Calculated properties

tetragonal WSi2 (space group I4/mmm), (110) surface, 11.3 Å film / GGA-PBE / work function 4.30 eV; vs measured: WSi2 (I4/mmm): work function 4.62 eV
cubic BaTiO3 (space group Pm-3m) / GGA-PBEsol / volume 12.5 Å³/atom; vs measured: volume 12.86 Å³/atom (diffraction)